First-principles data

NiAs-type AuSn (10-10), thickness t = 18.8 Å by r2SCAN (remark: doubtful) → density of states within about 0.2 eV of the Fermi energy 0.343 states/eV per atom
chalcopyrite AgGaSe2 [I-42d] by vdW-DF2 → calculated E_gap 0.4 eV [measured: band gap 1.83 eV]
Al2Co3GeO8 [Imm2] by HSE06 → maximum local spin moment 2.507 μ_B
alpha-quartz GeO2 [P3221] by PBE+D3(BJ) → calculated E_gap 3.2 eV [measured: band gap 6.6 eV (hexagonal, quartz type)]
CHfNZr (11-20) [P3m1], thickness t = 9.6 Å by PBE → work function Φ 3.5 eV
Al2InN3, (11-20)-cut slab, around 10 Å in thickness, indices relative to the ordered structure's axes, outermost In exchanged for Sc by r2SCAN → CBM depth below vacuum 2.7 eV
GeMg4O12Si2Sn [P1] by LDA (remark: doubtful: it includes the strain energy of another functional's geometry) → formation energy -2.7 eV atom⁻¹
NbWTe3S, sheet by PBEsol (remark: doubtful) → work function Φ 4.7 eV
9R-ZnS [R3m] by PET-MAD-S 1.6 (machine-learned potential) → atomic volume 20 A^3/atom [measured: ZnS (4-layer polytype, P63mc): volume 19.81 Å³/atom (diffraction)]
AgLi (10-10) [P6_3/mmc], thickness t = 5.1 Å by PBEsol → density of states within about 0.2 eV of the Fermi energy 0.331 states/eV per atom
CGe10P12Si, 2D sheet by HSE03 → calculated E_gap 1.8 eV
BiNa2O6Ta [P4/mmm] by PBE → atomic volume 14 A^3/atom